[PBEsol+D3(BJ)] stibnite Sb2S3 (Pnma), +0.75% biaxial strain in the (100) plane: calculated energy gap = 1.2 eV; vs experiment: unstrained Sb2S3 (orthorhombic, Pnma): band gap = 1.72 eV (298 K, direct)
[PBEsol] MnFeCoNi5 (P4/mmm): mean atomic volume = 11 Å^3/atom
[r2SCAN] monoclinic C3H6N6O5 (P21/c) (remark: doubtful): direction-averaged hole mass m_h (harmonic mean) = 7.250 mₑ
[MS0] tetragonal CuMo8 (I4/mmm), +0.5% uniaxial strain along [110]: density of states within about 0.2 eV of the Fermi energy = 0.732 states/eV per atom, strain-induced change in total energy = 0.234 meV atom⁻¹, uniaxial stress (tension positive) = 1.143 GPa
[rVV10] La2AsN (Fd-3m) (remark: doubtful: it includes the strain energy of another functional's geometry): enthalpy of formation = -1.3 eV per atom
[r2SCAN] tetragonal Ru3CoNiAl5 (P4mm): cell parameter a = 2.954 Å, lattice constant c = 14.48 Å, density = 7.304 g/cm3, average nearest-neighbor distance ⟨d_NN⟩ = 2.530 Å, d_min(Ru–first shell) = 2.521 Å, maximum first-shell Ru–neighbour separation r_max = 3.040 Å
[LDA] trigonal Pd9Pb2Ge (P-3m1): density of states within about 0.4 eV of the Fermi energy = 0.459 states/eV per atom
[rev-vdW-DF2] trigonal Nb2MoS2Se4 (P3m1), -1.2% uniaxial strain along [11-20]: mean atomic volume = 21 Å^3/atom
[LDA] monoclinic Sr3Mg2P4 (C2/m) (remark: doubtful: it includes the strain energy of another functional's geometry): enthalpy of formation = -1.0 eV per atom
[r²SCAN+D3(BJ)] orthorhombic GeSeTe (Immm): enthalpy of formation = -0.1 eV per atom
[HSE06] monoclinic CuAl2S3I (Cm): density = 3.567 g/cm3, average nearest-neighbor distance ⟨d_NN⟩ = 2.306 Å, cell parameter a = 12.74 Å, lattice constant b = 3.734 Å, lattice constant c = 6.766 Å, ∠(a, c) of the conventional cell = 99.76 degrees
[r²SCAN+D3(BJ)] C11H13ClN2O (P-1), +1.5% uniaxial strain along [100]: mean atomic volume = 9 Å^3/atom; vs experiment: unstrained C11H13ClN2O (P-1): volume = 9.93 Å³/atom (296 K, diffraction)
[GAM] hexagonal Ba2AgNiSb2 (P-6m2): net magnetization = 0.0 μ_B/atom
[RS-DDH] orthorhombic MgCd5Te6 (C222): calculated energy gap = 1.7 eV
[r2SCAN] monoclinic ordered Pd4Te0.5Se0.5 (C2), +2% biaxial strain in the (001) plane, other dimensions held: density of states within about 0.2 eV of the Fermi energy = 0.647 states/eV per atom, strain-induced change in total energy = 10.45 meV atom⁻¹, average in-plane stress (tensile positive) = 4.817 GPa
[r2SCAN] tetragonal RhPdAs (P4/nmm), +0.8% uniaxial strain along [100]: density of states within about 0.2 eV of the Fermi energy = 0.145 states/eV per atom, strain-induced change in total energy = 0.413 meV atom⁻¹, uniaxial stress (tension positive) = 1.045 GPa
[r2SCAN] AgAu2PSe4 (I-42m): enthalpy of formation = 0.0 eV per atom
[LDA] SrO (Pm-3m), at 10 GPa: electron effective mass m* = 0.45 mₑ; vs experiment: SrO (Fm-3m) at ambient pressure: electron mass = 0.77 m_e (polaron, Hall mobility)
[r2SCAN] MnNi2Al3 (P4/mmm): net magnetization = 0.0 μ_B/atom
[PBEsol+DMFT] rhombohedral Hf3V2C4N (R3m): largest paramagnetic-state d-shell local moment at long times = 0.319 Bohr magnetons, max. instantaneous d moment = 1.807 Bohr magnetons, quasi-particle mass in units of the bare band mass = 1.265
[PET-OMat-S (machine-learned potential)] In2Ga3Al2Sb7 (R3m) (remark: without LO-TO splitting): highest phonon wavenumber at q = 0 (without LO–TO splitting) = 309 cm⁻¹
[PET-OMat-S+D3(BJ) (machine-learned potential)] triclinic ordered MgSi0.5Ge0.5PAs (P1), P1 order with 58% unlike pairs: isotropic shear modulus μ (Hill approximation) = 27.03 GPa, Hill-averaged Young's modulus = 71.18 GPa, highest zone-center phonon frequency of the computed cell = 462.4 cm⁻¹, total energy with respect to the C2 configuration with 67% unlike-atom pairs = -0.197 meV atom⁻¹, Poisson's ratio (Voigt–Reuss–Hill average) = 0.317, longitudinal sound velocity v_l (polycrystalline) = 5.487 km/s
[r2SCAN] orthorhombic TiTaCu5Pt (Pmm2): mean atomic volume = 14 Å^3/atom
[rev-vdW-DF2] orthorhombic TaWV2S8 (Pmm2), spins alternating (010) planes: density of states within about 0.4 eV of the Fermi energy = 0.551 states/eV per atom, spin polarization near E_F = -3.44 %, largest local magnetic moment (spin contribution) = 0.713 Bohr magnetons, total energy referenced to the ferromagnetically initialised calculation = 0.01 meV per V atom